DFT results

Q: What does PBEsol give for PaRu2In [Fm-3m]?
A: The lowest optical phonon at the zone centre (negative if imaginary) is 98.05 cm⁻¹.

Task: estimate the r2SCAN result for tetragonal CaPdAl6 [P4/mmm].
Answer: reflectance at 589 nm 54.24 %, refractive index at 589 nm 3.849, extinction coefficient at 589 nm 3.183, refractive index at 193 nm 0.759 and extinction coefficient at 193 nm 1.942

Task: estimate the SG4 result for Y3B [R-3m].
Answer: density of states within about 0.2 eV of the Fermi level 1.609 states/eV per atom and mean Fermi velocity 2.002 10⁵ m/s

Q: What does SevenNet-0 (machine-learned potential) give for monoclinic YMn3Al9 [C2/m]?
A: The shear modulus (Hill average) is 30.21 GPa, the Young's modulus (Hill average) is 81.37 GPa, the Poisson's ratio (Hill average) is 0.346, the longitudinal speed of sound in a polycrystal is 5.605 km/s, the transverse speed of sound in a polycrystal is 2.716 km/s and the elastic Debye temperature is 364.6 K.

Q: What does HSE06 give for monoclinic GaAl7P2As6 [Pm] (biaxially strained by -1% in the (100) plane)?
A: The longest distance from Ga to its first shell of neighbours is 2.467 Å and the strain normal to the (100) plane is 0.785 %.

Q: What does r2SCAN+rVV10 give for trigonal Ti6SiC2F6 [P-31m]?
A: The lattice constant a is 5.512 Å, the lattice constant c is 6.881 Å, the density is 4.158 g/cm³ and the mean distance to the nearest neighbour is 2.067 Å.

Task: estimate the PBEsol result for rhombohedral Hf3Mo2C2N3 [R3m] (pressure: 2.5 GPa).
Answer: density of states within about 0.2 eV of the Fermi level 0.457 states/eV per atom

Q: What does r2SCAN+rVV10 give for rhombohedral SnPb3O6 [R3] (remark: doubtful: two programs disagree under rev-vdW-DF2)?
A: The mean electron effective mass is 0.78 electron masses.

Task: estimate the HISS+SOC result for Cr3B4 [Immm].
Answer: volume 7.6 Å³ per atom
In the lab, it shows a volume of 8.20 Å³/atom (diffraction).

Q: What does HSE06 give for rhombohedral Sn2Ge3S2Se3 [R3m]?
A: The calculated smallest direct gap is 0.566 eV.

Q: What does PET-OMat-S (machine-learned potential) give for Cr8Sn [I4/mmm]?
A: The volume is 12.8 Å³ per atom.

Task: estimate the PBEsol+SOC result for cubic SnZn3 [Pm-3m].
Answer: calculated band gap 0.00 eV